Computed values

According to PBEsol, AlCdCuTe3 (space group Cm) has a volume of 29.1 Å3/atom.
At the PET-OMat-S+D3(BJ) (machine-learned potential) level, MoS6W2 (space group Cm) ((001) in-plane biaxial strain of -1.2%) shows a volume of 17.2 Å3/atom.
According to PET-OMAD-S (machine-learned potential), AlY2Zn3 (space group Cm) has a volume of 19.5 Å3/atom.
At the optB88-vdW level, Pt3Sn2Sr (space group P6/mmm) shows a volume of 21.9 Å3/atom.
According to LDA, InN4Sc3 (space group Pmmm) has a volume of 11.2 Å3/atom.
According to LDA, Cs2S2Se2Sn2Sr (space group C2/m) has a volume of 30.9 Å3/atom.
At the PBEsol level, AsGa3InSb3 (space group Cm) (pressurized to 1.5 GPa) shows a volume of 22.2 Å3/atom.
At the r²SCAN level, Nb3TaW2Zn2 (space group I4mm) shows a volume of 16.4 Å3/atom.
At the r²SCAN level, NaCa2TaO5 (space group Immm) shows a volume of 14.0 Å3/atom.
At the PBEsol level, In4N3Te (space group Pm-3m) shows a volume of 17.5 Å3/atom.
Experiment gives RuSiZr (P-62m) a volume of 15.78 Å³/atom (diffraction). At the LDA level, RuSiZr (space group Pnma) shows a volume of 15.5 Å3/atom.
At the PBEsol level, WMo (space group P42/mmc) shows a volume of 15.8 Å3/atom.
At the PBEsol level, Al3PtTi2 (space group Cmmm) shows a volume of 15.2 Å3/atom.
According to LDA, HgMgTe2 (space group P-4m2) has a volume of 32.7 Å3/atom.
At the PET-OMat-S (machine-learned potential) level, ScGaAl2N4 (space group P3m1) shows a volume of 11.9 Å3/atom.
According to GAM, Au6Hg2Pt3Zn (space group Cmm2) ((100) in-plane biaxial strain of +1%) has a volume of 18.5 Å3/atom.
Measurements on NiSbY (F-43m) find a volume of 20.96 Å³/atom (diffraction). According to TPSS, NiSbY (space group P63/mmc) has a volume of 20.8 Å3/atom.
At the r²SCAN+SOC level, Pd2CuSn (space group P4/mmm) shows a volume of 15.3 Å3/atom.
When HfO2 (P21/c) is measured, the volume is 11.53 Å³/atom (diffraction). At the rev-vdW-DF2 level, tetragonal hafnia shows a volume of 11.0 Å3/atom.
At the HSE06 level, Pb3SSnTe3 (space group R3m) ([0001] axis strained uniaxially by +1%) shows a volume of 32.0 Å3/atom.
According to r²SCAN, KLiS2Sn (space group C2/m) (pressurized to 3 GPa) has a volume of 23.4 Å3/atom.
According to HSE06, CdPb3STe3 (space group R3m) has a volume of 30.7 Å3/atom.
At the r²SCAN+D3(BJ)+SOC level, HfS4Se (space group P-1) shows a volume of 21.9 Å3/atom.
According to SevenNet-l3i5 (machine-learned potential), AlBiF6 (space group R-3) has a volume of 15.4 Å3/atom.
According to MACE-MPA-0 (machine-learned potential), MgS3TeZn3 (space group Pmn21) has a volume of 23.1 Å3/atom.
At the vdW-DF-C09 level, MgO2Zn (space group P-4m2) shows a volume of 12.0 Å3/atom.
According to PET-OMAD-S (machine-learned potential), Ga4La2Lu3Zr (space group C222) has a volume of 24.9 Å3/atom.
At the HSEsol level, Hf3TaV2 (space group P4mm) shows a volume of 18.3 Å3/atom.
At the PET-OMat-S (machine-learned potential) level, Ge4HfNi2Ti (space group P4mm) shows a volume of 15.4 Å3/atom.
At the BEEF-vdW level, BaCoLa2 (space group R3m) shows a volume of 37.4 Å3/atom.
At the PET-OMat-S (machine-learned potential) level, FeMn4 (space group I4/m) shows a volume of 11.2 Å3/atom.
At the PET-OMAD-S (machine-learned potential) level, B4HfY (space group Pmmm) shows a volume of 10.7 Å3/atom.